Calculated properties

DFT-r2SCAN predicts that orthorhombic Co2Ti2Dy (Fmmm, No. 69) (remark: doubtful: the cell isn't fully relaxed) has a mean atomic volume of 17 Å^3/atom.

optB88-vdW predicts that monoclinic BiInS3 (C2/m, No. 12) has a theoretical smallest valence-to-conduction band gap at the same k-point of 1.381 eV. Experimentally, BiInS3 (Pnma) has a band gap of 1.3 eV (film, 500 nm, optical absorption).

SCAN+rVV10 gives 4H-SiC (biaxially strained by -3.6% in the (0001) plane) (remark: doubtful: the cell isn't fully relaxed) a strain energy Es of 57.84 meV/atom and an average in-plane normal stress (+ tensile, − compressive) of -26.27 GPa.

DFT-r2SCAN gives trigonal Mo2Ti2S5Se3 (P3m1, No. 156) (+2.25% shear, axes [11-20] and [1-100]) a DOS near EF (about ±0.4 eV) of 0.238 states/eV per atom.

DFT (LDA) gives cubic InIr2Sc (Fm-3m, No. 225) (remark: without LO-TO splitting) a highest phonon wavenumber at q = 0 (without LO–TO splitting) of 258 cm⁻¹.

N12-SX gives trigonal MoNbSeTe3 (P3m1, No. 156) (biaxially strained by +1.5% in the (0001) plane) a largest single-site spin moment (m_max) of 0.357 Bohr magnetons.

DFT (LDA) gives orthorhombic GaIn3P3As (Amm2, No. 38) a theoretical smallest valence-to-conduction band gap at the same k-point of 0.219 eV.

PET-MAD-S 1.6+D3(BJ) (machine-learned potential) gives monoclinic SnTeS4 (P2/m, No. 10) a heat of formation of -0.3 eV per atom.

EAM (force field) predicts that tetragonal PdAg (P4/mmm, No. 123) (superlattice with 3/3 periodicity) has a mean atomic volume of 16 Å^3/atom.

DFT-r2SCAN predicts that rhombohedral ordered Ba0.5Ca0.5Se (R-3m, No. 166) has an εs of 12.

DFT-r2SCAN predicts that SnGeS4 (I-4) (+4.5% biaxial strain in the (100) plane, other dimensions held) (remark: without LO-TO splitting) has a highest phonon wavenumber at q = 0 (without LO–TO splitting) of 378 cm⁻¹.

DFT-PBEsol gives tetragonal Cr2Sr2OSe2F2 (I4/mmm, No. 139) (P = 12 GPa) a mean atomic volume of 14 Å^3/atom.